Computed values

Formula; Space group; Functional; Mean atomic volume [Å³/atom]; measured
α-quartz SiO2; No. 152; PET-OMat-S (machine-learned potential); 13.3; volume 12.56 Å³/atom (diffraction)